| crystal | symmetry | case | experiment | theory | remark | result |
|---|---|---|---|---|---|---|
| BiSbTe3 | - | 2D slab | - | HSE06@PBE | doubtful | electron affinity 4.09 eV |
| CsLiCoF4 | P4/mmm | - | - | PBE | not the ground state | magnetic moment 0.43 μB per atom |
| antifluorite Rb2Se | Fm-3m | +0.8% biaxial strain in the (110) plane | - | PBE | - | static dielectric constant 6.5 |
| InPbO2 | P4/mmm | - | - | r2SCAN | - | computed band gap 0.00 eV |
| AlB3N4 | C2/m | -1% (001) biaxial strain | - | PBE0@PBE | doubtful: the cell may not be fully relaxed | computed smallest direct gap 4.690 eV |
| zincite (ZnO) | - | - | band gap 3.2 eV (bulk) | SCAN | - | computed smallest direct gap 1.158 eV |
| wurtzite ZnS | P63mc | - | band gap 3.87 eV | HSE06@PBE | - | computed band gap 3.47 eV |
| Au2PdInSn4 | P2/m | - | - | SCAN | - | density of states within about 0.2 eV of the Fermi level 0.403 states/eV per atom |
| Pb3Ge2Se5 | R-3m | - | - | PET-OMat-S (machine-learned potential) | - | formation energy -0.40 eV per atom |
| SrCaW2Se6 | P4/mmm | - | - | PBE | doubtful: it includes the strain energy of another functional's geometry | formation energy -0.51 eV per atom |
| ZrSnS4 | - | 2D slab | - | r2SCAN | - | computed band gap 0.59 eV |
| thiogallate-type CdAl2Se4 | - | under biaxial strain of +2.4% in the (001) plane, other dimensions fixed | - | PBEsol | - | lowest optical phonon at the zone centre (negative if imaginary) 63.39 cm⁻¹; mean electronic relative permittivity 6.309; long-wavelength refractive index (mean over directions) 2.512 |
| 1T-NbTe2 | P-3m1 | - | - | PBE+D3(BJ) | - | bulk modulus 48 GPa |
| Cu6SnPb | Pmm2 | - | - | PBEsol | - | density 10.17 g/cm³; mean distance to the nearest neighbour 2.582 Å; lattice constant a 4.237 Å; lattice constant b 5.529 Å; lattice constant c 4.931 Å; mean distance from the Pb site to its 12 nearest neighbours 2.816 Å |
| 6H-SiC | P63mc | P63mc (form 2) before relaxation | - | PET-MAD-S 1.6 (machine-learned potential) | doubtful: it includes the strain energy of another functional's geometry | energy relative to the P-6m2 structure -518.7 meV/atom |
| LaLuAl2O6 | Pmma | -1.2% (010) biaxial strain | - | PBE | - | longest distance from Lu to its first shell of neighbours 2.329 Å; strain normal to the (010) plane 0.653 % |